DFT results

Mg2 S3 Se1 Sn2 (space group Pmm2, No. 25) / HSE06 / computed band-gap energy 0.81 eV
Hf1 O8 Si1 Ti2 (space group Cmm2, No. 35), pressurized to 3 GPa / PBEsol0 / computed band-gap energy 4.13 eV
Al1 Ga4 N5 (space group I-4, No. 82) / HSE06 / computed band-gap energy 3.50 eV; vs expt.: Al0.2Ga0.8N (alloy, wurtzite, P63mc): band gap 3.88 eV (film, 295 K, optical transmission)
Mn1 Ni7 (space group Fm-3m, No. 225), (001) biaxial strain, ε = -1.5% / PBEsol+DMFT / computed band-gap energy 0.00 eV
C3 Ge1 Si4 (space group P-43m, No. 215), biaxially strained by +1% in the (001) plane, cell otherwise fixed / TPSS / computed band-gap energy 0.00 eV
Al2 Sr1 Zn2 (space group I4/mmm, No. 139) / HSE06 / computed band-gap energy 0.00 eV
chalcopyrite zinc silicon diarsenide, pressurized to 1.5 GPa / TASK / computed band-gap energy 1.89 eV; vs expt.: ZnSiAs2 (chalcopyrite, I-42d) at ambient pressure: band gap 1.7 eV (298 K)
Cu1 Ni1 Sb2 (space group P-3m1, No. 164), (11-20) biaxial strain, ε = +1% / TPSS / computed band-gap energy 0.00 eV
W6SiAs (space group Pm-3), on the lattice of V6SiAs / HSE06 / computed band-gap energy 0.00 eV
O1 Sc3 (space group P63/mcm, No. 193) / HSE06 / computed band-gap energy 0.00 eV
Ge1 Si3 (space group I-42d, No. 122) / HSE06 / computed band-gap energy 1.09 eV
Al1 Ge1 Ni1 (space group F-43m, No. 216), [110] axis strained uniaxially by +2.4% / HSEsol / computed band-gap energy 0.00 eV
Mg1 O2 V1 (space group C2/m, No. 12), uniaxial ε_[100] = +2%, ε⊥ = 0 / HSE06 / computed band-gap energy 2.67 eV
Ag3 Au1 Se2 (space group R32, No. 155) / HSE06 / computed band-gap energy 1.68 eV; vs expt.: Ag3 Au1 Se2 (I4132): band gap 0.9 eV (powder, diffuse reflectance)
MoIr3 (space group P63/mmc), +1.5% biaxial strain in the (0001) plane / LDA / computed band-gap energy 0.00 eV
Li2Zn2AsP (space group Cm) / HSE06 / computed band-gap energy 1.71 eV
Ag2 S4 Si1 Zn1 (space group I-42m, No. 121) / vdW-DF2 / computed band-gap energy 0.74 eV; vs expt.: Ag2 S4 Si1 Zn1 (Pc): optical gap 3.28 eV
Ga1 Ru1 Sr2 (space group R3m, No. 160), biaxially strained by +1.5% in the (0001) plane, cell otherwise fixed / r²SCAN / computed band-gap energy 0.00 eV
clausthalite (lead(II) selenide), (110) biaxial strain, ε = +0.5% / TASK / computed band-gap energy 1.33 eV; vs expt.: unstrained PbSe (rocksalt, Fm-3m): band gap 0.26 eV (direct)
Ga1 In1 O3 (space group Cmc21, No. 36) / HSE06+D3(BJ) / computed band-gap energy 3.40 eV; vs expt.: Ga1 In1 O3 (β-Ga2O3 type, C2/m): band gap 3.3 eV (approximate)
magnesium metastannate (space group Amm2, No. 38) / PBEsol / computed band-gap energy 1.53 eV; vs expt.: MgSnO3 (phase not stated): optical gap 3.38 eV (film, direct allowed, spray-deposited from 1:1 Mg:Sn solution, annealed at 500 C, Tauc plot)
Ag1 Al1 Mg1 Ni1 (space group F-43m, No. 216) / HSE06 / computed band-gap energy 0.00 eV
glaserite-type K3NaMo2O8 (space group P-3m1, No. 164) / DD-r2SCANH / computed band-gap energy 8.26 eV
Se1 Te3 Zn4 (space group Pmm2, No. 25) / DD-RSH-CAM+SOC / computed band-gap energy 2.12 eV
C2 In2 Mo1 Zr3 (space group P3m1, No. 156) / r²SCAN / computed band-gap energy 0.00 eV
Au1 Hg1 Pd2 Sc2 (space group Amm2, No. 38) / HSE06 / computed band-gap energy 0.00 eV
Li1 Ni4 Sb1 (space group C2/m, No. 12) / r²SCAN / computed band-gap energy 0.00 eV
Pb1 Te2 Zn1 (space group P-4m2, No. 115) / DD-RSH-CAM / computed band-gap energy 0.84 eV
rubidium aluminate (space group I-42d, No. 122) / PBEsol / computed band-gap energy 3.97 eV
Ag1 V1 Zr1 (space group P4/nmm, No. 129), pressurized to 2.5 GPa / HSEsol / computed band-gap energy 0.00 eV
barium carbonate (space group Imm2, No. 44) / r²SCAN / computed band-gap energy 4.76 eV
Al2 P4 Sn1 Zn1 (space group I-42m, No. 121), using the ZnAl2SnAs4 cell parameters / HSE06 / computed band-gap energy 1.95 eV